Calculated properties

AcZn2VN4 [I-42m] was studied in r2SCAN+rVV10+SOC, where its cell volume per atom equals 13.1 Å^3/atom. Within r2SCAN meta-GGA, Ca2RuIrGaSi [#25] is found to have a cell volume per atom of 20.6 Å^3/atom. SnSi3 [#31] was studied in PET-OMat-S (machine-learned potential), where its cell volume per atom equals 23.8 Å^3/atom. Within r2SCAN+SOC, Sr2IrCuC [#123] is found to have a cell volume per atom of 22.8 Å^3/atom. Within GGA-PBEsol, IrSnTe [#14] ((001) in-plane biaxial strain of -1.5%) is found to have a cell volume per atom of 21.8 Å^3/atom. Measurements on AgAlTe2 (I-42d) find a volume of 29.31 Å³/atom (diffraction). Within MACE-MPA-0+D3(BJ) (machine-learned potential), AgAlTe2 [P3m1] is found to have a cell volume per atom of 26.3 Å^3/atom. Hf2ZrN2 [R3m] was studied in PET-MAD-S 1.6 (machine-learned potential), where its cell volume per atom equals 14.1 Å^3/atom. Within r2SCAN meta-GGA, NbSb4 [#15] is found to have a cell volume per atom of 28.3 Å^3/atom.